DFT results

Within r²SCAN+rVV10, PtTh3Te2 (C2/m, monoclinic) is found to have a volume per atom of 30.7 A^3/atom.
SrCaSi (Pnma) was studied in vdW-DF-cx, where its volume per atom equals 29.4 A^3/atom. Experimentally, it has a volume of 30.63 Å³/atom (diffraction).
AlTi2O5 (Cmc21, orthorhombic) was studied in r²SCANh, where its volume per atom equals 10.8 A^3/atom.
Within DFT (r2SCAN), Li3Cd2In3 (R3m, rhombohedral) is found to have a volume per atom of 20.5 A^3/atom.
Within DFT (r2SCAN), Y2Ge2O7 (P21/m, monoclinic) is found to have a volume per atom of 13.7 A^3/atom. When Y2Ge2O7 (P41212) is measured, the volume is 13.02 Å³/atom (diffraction).
Within DFT (r2SCAN), strontium feldspar (SrAl2Si2O8) is found to have a volume per atom of 13.5 A^3/atom.
Within DFT (r2SCAN), CaLa2Cu6 (P6/mmm, hexagonal) is found to have a volume per atom of 20.3 A^3/atom.
Within r²SCAN+U, CuMg7O8 (P4/mmm, tetragonal) is found to have a volume per atom of 9.3 A^3/atom.
Sc8N5 (R-3m) was studied in DFT (r2SCAN), where its volume per atom equals 14.4 A^3/atom.
FeCo3Al2 (P4/mmm) was studied in revTPSS, where its volume per atom equals 11.2 A^3/atom.
Within r²SCAN+rVV10, BaTe3 (P-421m, tetragonal) is found to have a volume per atom of 35.0 A^3/atom.
Within hybrid DFT (HSE06), Ba6ThO8 (Fm-3m, cubic) is found to have a volume per atom of 21.9 A^3/atom.